[HSE] Rb12Au5Bi intermetallic (space group Immm, no. 71): calculated band-gap energy = 0.00 eV
[r²SCAN] B2 AgZn: calculated band-gap energy = 0.00 eV; vs experimental value: AgZn (phase not stated): band gap 0 eV (metallic, no gap)
[r²SCAN+U] Sr2AgPb2FeO6 (space group Pnc2, no. 30): calculated band-gap energy = 1.30 eV
[HSEsol] strontium lead tin telluride (SrPb2SnTe4) (space group R-3m, no. 166): calculated band-gap energy = 1.08 eV
[r²SCAN+rVV10] zinc-blende HgTe: calculated band-gap energy = 0.00 eV; vs experimental value: band gap 0 eV (a semimetal, at an unstated temperature)
[HSE] magnesium zirconium nitride (MgZrN2) (space group I41/amd, no. 141): calculated band-gap energy = 1.60 eV
[HSE] beta-AuSe (space group C2/m): calculated band-gap energy = 0.00 eV; vs experimental value: band gap 0.6 eV (α, bulk)
[r²SCAN] strontium zinc nitride (Sr2ZnN2) (space group I4/mmm, no. 139): calculated band-gap energy = 1.13 eV
[HSE] calcium cadmium sulfide (Ca4CdS5) (space group R3m, no. 160): calculated band-gap energy = 3.02 eV
[r²SCAN+rVV10] rutile SnO2 (space group P42/mnm, no. 136): calculated band-gap energy = 1.82 eV; vs experimental value: band gap 3.5 eV (approximate)
[r²SCAN+rVV10] Na6OTe2 (space group Fm-3m, no. 225): calculated band-gap energy = 1.22 eV
[r²SCANh] yttrium indium sulfide (YInS3) (space group P21/m, no. 11): calculated band-gap energy = 3.04 eV
[r²SCAN+rVV10] strontium palladium oxide (Sr2PdO3) (space group Immm, no. 71): calculated band-gap energy = 0.57 eV
[HSE] magnesium beryllium hydride (MgBe2H6) (space group Ibam, no. 72): calculated band-gap energy = 6.16 eV
[HSE] lanthanum bismuth oxide (La3BiO6) (space group P21/m, no. 11): calculated band-gap energy = 3.82 eV
[r²SCAN] Ca2SbH (space group P4/nmm): calculated band-gap energy = 0.79 eV
[G0W0 with spin-orbit coupling] Sr3(BO3)2 (space group R-3c, no. 167): calculated band-gap energy = 7.38 eV
[HSE] Ca4Fe9O17 (space group C2): calculated band-gap energy = 0.00 eV
[HSE] ZnInSbTe (space group R3m, no. 160): calculated band-gap energy = 1.03 eV
[HSE] O-form P2O5: calculated band-gap energy = 7.63 eV; vs experimental value: P2O5 (amorphous): optical gap 8.6 eV (UV absorption edge)
[HSE] copper mercury selenide (CuHgSe2) (space group I-42d, no. 122): calculated band-gap energy = 0.00 eV
[G0W0 with spin-orbit coupling] orthorhombic La2Ti2O7 (space group Cmc21, no. 36): calculated band-gap energy = 4.78 eV; vs experimental value: La2Ti2O7 (monoclinic perovskite, P21): band gap 3.8 eV
[r²SCAN] silver magnesium gallium selenide (AgMgGaSe3) (space group Cc, no. 9): calculated band-gap energy = 1.30 eV
[HSE] bismuth telluride (Bi8Te3) (space group R-3m, no. 166): calculated band-gap energy = 0.00 eV
[HSE] alpha-BaAlF5: calculated band-gap energy = 10.01 eV
[r²SCAN+rVV10] cesium strontium iodide (Cs2Sr3I8) (space group C2/m, no. 12): calculated band-gap energy = 4.50 eV
[HSE] Al2SbP (space group I-42d): calculated band-gap energy = 1.80 eV
[HSE] bismuth magnesium iron oxide (BiMg2FeO6) (space group R3, no. 146): calculated band-gap energy = 2.51 eV
[r²SCAN] tetragonal InTe (space group I4/mcm, no. 140): calculated band-gap energy = 0.19 eV; vs experimental value: band gap 0.4 eV (tetragonal TlSe-type, 77 K, scanning tunnelling spectroscopy)
[HSE] sodium bismuth hafnium oxide (NaBiHf2O6) (space group Imm2, no. 44): calculated band-gap energy = 4.31 eV
[r²SCAN+rVV10] InGeSe (space group R-3m): calculated band-gap energy = 0.39 eV
[HSE] Mg2GaPN4 (space group Pmn21): calculated band-gap energy = 4.09 eV